Computed values

## Al4BaPbS8 (P422), -1.5% (100) biaxial strain
DFT (r2SCAN) results
volume: 24.0 Å³/atom

## FeNi4Zn3 (P4/mmm)
SevenNet-l3i5 (machine-learned potential) results
volume: 11.9 Å³/atom

## Ni5Pd5Ta2 (Pmmm), -2% uniaxial strain parallel to [010]
BEEF-vdW results
volume: 14.0 Å³/atom

## CdI2-type zirconium diselenide, at 0.5 GPa
r2SCAN+rVV10 results
volume: 25.3 Å³/atom

## Ag2HfS2Se (C2/m), +1% uniaxial strain parallel to [010]
DFT-PBEsol results
volume: 21.7 Å³/atom

## carbon dioxide (Pbcn)
r2SCAN+D3(BJ)-ATM results
volume: 14.4 Å³/atom
expt.: CO2 (Pa-3): volume = 14.82 Å³/atom (150 K, diffraction)

## ε-tetramanganese nitride
DFT (r2SCAN) results
volume: 12.6 Å³/atom
expt.: volume = 11.57 Å³/atom (diffraction)

## Au2V (P6/mmm)
MACE-MPA-0 (machine-learned potential) results
remark: not the ground state
volume: 16.8 Å³/atom
expt.: Au2V (Cmcm): volume = 15.93 Å³/atom (diffraction)

## Co2CuZr3 (P4/mmm)
DFT (r2SCAN) results
volume: 16.3 Å³/atom

## OsRuZr8 (P-1), +1.6% uniaxial strain parallel to [001]
DFT-PBEsol results
volume: 20.1 Å³/atom

## Cu2Ni (P-3m1)
WC results
volume: 10.9 Å³/atom

## Co3Cr2Ir3 (Fmmm), +1.5% uniaxial strain parallel to [100]
SevenNet-l3i5 (machine-learned potential) results
volume: 12.4 Å³/atom

## Ta3Pb (I-42m)
hybrid DFT (HSE06) results
volume: 19.9 Å³/atom

## Ge2Nb3SiV3 (P-62m)
SevenNet-0 (machine-learned potential) results
volume: 15.2 Å³/atom

## Br6K2LiSc (I4/m)
DFT-PBEsol results
volume: 28.7 Å³/atom

## Al2Cu4Ni (R-3m), +2.4% uniaxial strain parallel to [11-20]
DFT (r2SCAN) results
volume: 12.3 Å³/atom